DFT results

1. A15 Nb3Sn in Pm-3n: PET-OMAD-S (machine-learned potential) ΔEf -0.22 eV per atom [expt.: NbSn0.3333 (alloy, Pm-3n): formation enthalpy = -21.59 kJ/mol (298 K, Knudsen effusion mass spectrometry at high temperature)]
2. In3Al2As5(11-20) in R3m, 6.3 Å thick film: DFT (LDA) (remark: doubtful: it includes the strain energy of another functional's geometry) E_surf 0.74 J/m^2
3. Bi3Sb5S6Se6, sheet: DFT (LDA) (remark: doubtful: it includes the strain energy of another functional's geometry) mixing energy relative to isostructural Bi4S3Se3 and Sb4S3Se3 sheets -6.555 meV per atom
4. HfCoNiSi2 in I-4m2, neutral Ni vacancy, 25-atom cell: DFT (PBEsol) mean outward displacement of first-shell atoms from the defect site -0.308 Å, maximum atomic displacement in the host lattice 0.309 Å
5. fluorite-type PtAl2 in Fm-3m, (110) surface, 10.4 Å film: DFT (PBEsol) electron work function 4.58 eV
6. InGa3Te2Se2 in P3m1, neutral Ga on the Te site (site 1 of 2), 32-atom simulation cell, with respect to the elemental phases: r2SCAN+D3(BJ)-ATM (remark: doubtful: it includes the strain energy of another functional's geometry) defect formation energy 2.26 eV
7. W2Mo2SSe7 in P3m1, neutral Se on the Mo site (site 2 of 2), supercell of 36 atoms: PBE+D3(BJ) mean outward displacement of first-shell atoms from the defect site 0.155 Å, maximum atomic displacement in the host lattice 0.199 Å
8. Ru2Ir(100) in Immm, 5.4 Å thick film: DFT (PBE) calculated bandgap energy 0.00 eV
9. alpha-SnO in P4/nmm, F on the O site, 1/16 substitution: PBE+D3(BJ) density of states N(E) averaged over approximately EF ± 0.4 eV 0.069 states/eV per atom
10. TaSiC2(11-20) in R3m, 4.8 Å thick film: DFT (PBEsol) density of states N(E) averaged over approximately EF ± 0.2 eV 0.291 states/eV per atom
11. Ni2GeSi(100) in Pmn21, 6.7 Å thick film: DFT (PBE) (remark: doubtful: it includes the strain energy of another functional's geometry) E_surf 1.79 J/m^2
12. Cd2HgS2Se(11-20) in P3m1, 4.3 Å thick film: RPBE electron affinity χ 3.50 eV
13. Al2AsSb in R3m, (11-20) surface, 4.2 Å film: DFT (PBEsol) ionization potential (IP) 5.40 eV
14. B32 LiZn: DFT (PBE) density of states N(E) averaged over approximately EF ± 0.4 eV 0.323 states/eV per atom
15. L12 AuPd3(111), 9.1 Å thick film: DFT (PBE) electron work function 5.28 eV
16. Zr3TiN4 in P4/mmm, neutral Zr vacancy (site 1 of 2), under +0.75% of biaxial strain in the (001) plane, 32-atom cell: DFT (PBE) mean outward displacement of first-shell atoms from the defect site 0.088 Å, maximum atomic displacement in the host lattice 0.113 Å
17. MoAs2(100) in C2/m, 3.9 Å thick film: DFT (r2SCAN) density of states N(E) averaged over approximately EF ± 0.2 eV 0.657 states/eV per atom
18. theta-Al2O3 in C2/m, neutral Al vacancy (4-fold site), 30-atom cell, O-rich: DFT (PBEsol) defect formation energy 4.61 eV
19. Mg2Zn3S3Se2 in R3m, (11-20) surface, 7.9 Å film: DFT (PBEsol) calculated bandgap energy 2.57 eV
20. SrZn2P2 in P-3m1, Cu substituting for Zn, 1 in 12: DFT (r2SCAN) lattice parameter a 4.063 Å, lattice parameter c 7.110 Å, average nearest-neighbor distance at the 4-coordinate dopant site 2.431 Å, change in average atomic volume -0.876 %
21. Sc2InAlO6 in R3, Sn on the Sc site (site 2 of 2), 1/8 substitution: DFT (PBEsol) net spin magnetic moment per cell 0.926 Bohr magnetons, maximum local spin moment 0.130 Bohr magnetons
22. In4P3Sb in P3m1: DFT (PBE) lattice parameter a 4.322 Å, lattice parameter c 14.24 Å
23. YScTaNbO8 in P2: DFT (r2SCAN) ΔEf -3.45 eV per atom
24. Al5PAs2Sb2 in P1, S on the As site (site 1 of 2), 1/6 substitution: DFT (PBE) calculated largest energy gap near the Fermi level 0.782 eV, calculated E_LUMO − E_HOMO 0.000 eV
25. Na2GaAlO4 in C2/m: DFT (PBE) calculated largest energy gap near the Fermi level 3.937 eV, calculated E_LUMO − E_HOMO 3.937 eV
26. TaNbP2O10 in P4mm: B3LYP calculated bandgap energy 5.02 eV
27. La2Ti2O7 in Cmc21, N on the O site (site 2 of 7), 7.14% N-doped: DFT (PBEsol) net spin magnetic moment per cell 1 Bohr magnetons, maximum local spin moment 0.524 Bohr magnetons
28. BiSb3Se4Te2, sheet: WC electron affinity χ 4.95 eV
29. KO3Br(11-20) in R3m, 9.1 Å thick film: DFT (PBEsol) electron affinity χ 2.29 eV
30. TiWTa2Ge4Si4 in C222: DFT (PBEsol) density of states N(E) averaged over approximately EF ± 0.4 eV 0.385 states/eV per atom, formation energy referenced to the F222 phases of TiTaGe2Si2 and WTaGe2Si2 -0.421 meV per atom
31. SiO2, (100) film, about 8 Å thick: HSEsol electron affinity χ 3.56 eV
32. InAs in P3m1: hybrid DFT (HSE06) calculated largest energy gap near the Fermi level 0.605 eV, calculated E_LUMO − E_HOMO 0.605 eV [expt.: InAs (F-43m): band gap = 0.42 eV (at 2 K, by photoluminescence, on a single crystal)]